Simulation summary

rhombohedral Sb2Se3, freestanding sheet, 2L by r2SCAN+rVV10 → IP 5.29 eV [observed: Sb2Se3 (orthorhombic, Pbnm setting, Pnma): ionisation energy 5.13 eV ((100) face, XPS valence band edge and secondary electron cut-off)]
rutile (O2Ti), (1 0 0) surface plane, slab thickness = 4.6 Å by PBEsol → IP 8.01 eV [observed: O2Ti (P42/mnm): ionisation energy 7.36 eV (single crystal, (001) face, photoelectron spectroscopy)]
GaAl3As3Sb (Cm), (010) surface, 8.1 Å film by PBE+D3(BJ) → IP 5.14 eV
CsLuS2 (P63/mmc), (11-20) surface, 3.9 Å film by HSE06@PBE → IP 5.77 eV
tetragonal OSn, freestanding sheet, 2L by LDA → IP 4.82 eV [observed: OSn (P4/nmm): ionisation energy 4.65 eV (film, p-type, measured in air, photoelectron spectroscopy in air)]
ordered Cd0.5Hg0.5Se(11-20) slab (P3m1, #156), slab thickness = 6.5 Å by PBEsol → IP 5.69 eV
GeMgN2(11-20) slab (R3m, #160), slab thickness = 9.6 Å by LDA → IP 5.13 eV
CuGaOS(11-20) slab (P3m1, #156), slab thickness = 3.5 Å by revPBE → IP 5.32 eV
AsGeSe, freestanding sheet by r2SCAN → IP 5.93 eV
O2Sn(1 0 0) slab (I4/m, #87), slab thickness = 10.7 Å by PBEsol → IP 7.26 eV [observed: O2Sn (rutile, P42/mnm): ionisation energy 8.5 eV]
ordered Sc0.5Ga0.5N(10-10) slab (R-3m, #166), slab thickness = 5.4 Å by PBEsol → IP 3.57 eV
cubic K2SiF6 (Fm-3m), (110) surface, 8.6 Å film by PBEsol → IP 8.33 eV
ordered Mg0.4Zn0.6Te(1 0 0) slab (Imm2, #44), slab thickness = 6.6 Å by PBEsol → IP 5.38 eV
Ga2SeS (Pmn21), (100) surface, 3.7 Å film by HSE06@PBE → IP 6.24 eV
AgAsBa(11-20) slab (P63/mmc, #194), slab thickness = 9.1 Å by r2SCAN → IP 3.43 eV
ordered GaAs0.8Sb0.2(0 1 0) slab (Cm, #8), slab thickness = 4.1 Å by HSE06@PBE → IP 5.47 eV